We ran MS-B86bl on Li2Cu6ZrTiTe8 (space group F-43m) (remark: doubtful: it includes the strain energy of another functional's geometry) and found that its ΔHf is -0.48 eV atom⁻¹.

We ran r2SCAN on the (010) surface of SrCuCo2F8 (space group Cmmm) (7.2 Å film) (remark: doubtful) and found that its net magnetization is 0.58 μ_B/atom.

When a RbCl2(1 0 0) slab (space group I4/mmm, No. 139) (11.2 Å thin film) is calculated with HISS, the VBM depth below vacuum is 6.85 eV.

When La8As4Sb3P (space group I4/mmm) is calculated with PBEsol, the mean atomic volume is 30.2 Å³/atom.

When Bi2SeO6 (space group Ccce, No. 68) is calculated with SCAN+rVV10 (remark: doubtful: it includes the strain energy of another functional's geometry), the ΔHf is -1.11 eV atom⁻¹.

When Hf substituting for Nb in fergusonite LaNbO4 (space group C2/c) (1 in 4) is calculated with HSE06 (remark: doubtful: the cell isn't fully relaxed), the theoretical maximum gap around the Fermi energy is 3.758 eV, the theoretical HOMO-LUMO gap is 0.829 eV, the total magnetic moment per cell is 1 μ_B and the maximum local spin moment is 0.458 μ_B. Experimentally, LaNbO4 (C2/c) has an optical gap of 4.35 eV (from a fit that allows for excitons, at an unstated temperature, by diffuse reflectance, on a powder).

When a neutral calcium monovacancy in CaMgTi2O6 (space group R3, No. 146) (40 atoms per supercell, pure elements as reference) is calculated with SCAN (remark: doubtful: it includes the strain energy of another functional's geometry), the ΔEf is 10.13 eV.

When neutral antisite titanium on the tantalum sublattice (next to 12 Co and 4 Ta) in TiTa3Co8 (space group P-4m2, No. 115) (24 atoms per supercell, pure elements as reference) is calculated with PBEsol, the ΔEf is -0.26 eV.

When scandium on the hafnium site in HfNiAuAl (space group P-3m1, No. 164) (1 in every 8 substituted) is calculated with HSE06, the DOS within ~0.4 eV of EF is 0.308 states/eV per atom.

When a Nb2Mo2CN3(1 1 0) slab (space group P2/m, No. 10) (12.7 Å thin film) is calculated with PET-MAD-S 1.6 (machine-learned potential), the surface energy per unit area is 2.07 J/m².

We ran HSE06 on a Mn2Fe3Al4(10-10) slab (space group P-3m1, No. 164) (7.1 Å thin film) and found that its DOS within ~0.2 eV of EF is 0.330 states/eV per atom, its spin polarisation near the Fermi level is 6.29 % and its maximum local spin moment is 4.030 μ_B.

When silver on the palladium site in CsCl-type ScPd (doped with 12.5% silver) is calculated with AM05 (remark: doubtful), the DOS within ~0.4 eV of EF is 0.734 states/eV per atom.

When Na2LiRh3S6 (space group R-3, No. 148) is calculated with r2SCAN+rVV10, the directionally averaged hole effective mass (harmonic mean) is 1.347 m_0.

When Pt substituting for Ir in La3IrO7 (space group Cmcm) (1 in 4) is calculated with PBEsol, the DOS within ~0.4 eV of EF is 0.340 states/eV per atom, the spin polarisation near the Fermi level is -29.77 %, the total magnetic moment per cell is 6.789 μ_B and the maximum local spin moment is 0.975 μ_B.

We ran r2SCAN+D3(BJ) on Ta4MoS3Se7 (space group Cm, No. 8) and found that its DOS within ~0.4 eV of EF is 0.521 states/eV per atom.

We ran BEEF-vdW on strontium on the barium site in BaMnCO3F2 (space group P63/m, No. 176) (1 in every 6 substituted) and found that its theoretical maximum gap around the Fermi energy is 2.442 eV and its theoretical HOMO-LUMO gap is 2.442 eV.

We ran PET-OMat-S (machine-learned potential) on Ti4C2GeSn (space group P-6m2, No. 187) and found that its lowest zone-center optical phonon frequency (negative if imaginary) is 84.38 cm⁻¹.

We ran MACE-MPA-0 (machine-learned potential) on Hf3UN4 (space group Pm-3m) and found that its ΔHf is -1.69 eV atom⁻¹.

We ran r2SCAN on a sheet of MgSc2Br6 (space group C2/m) (1 layer) and found that its DOS within ~0.2 eV of EF is 0.649 states/eV per atom.

When an isolated sheet of SbSe2 (space group R-3m, No. 166) (1L) is calculated with r2SCAN+D3(BJ), the DOS within ~0.2 eV of EF is 0.646 states/eV per atom.

We ran PBEsol on the (0 1 0) surface plane of nickel tungsten oxide (NiWO4) (space group P2/c, No. 13) (11.2 Å thin film) (remark: not the ground state) and found that its surface energy per unit area is 1.14 J/m².

We ran PBEsol+DMFT on CrIr3 (space group Pm-3m, No. 221) and found that its largest persistent d-electron local moment in the paramagnet is 1.102 μ_B and its maximum short-time (τ = 0) d-shell moment is 2.309 μ_B.

We ran HSE03 on Zn substituting for Si in FeSi (space group Pm-3m) (1 in 16) (remark: doubtful: the average over energy may be far from the value at the Fermi level itself, and can even change the other way) and found that its DOS within ~0.4 eV of EF is 0.107 states/eV per atom.

We ran r2SCAN+rVV10 on a sheet of ScBi4SbTe9 (space group Cm) (1 layer) and found that its theoretical VBM–CBM gap is 1.29 eV.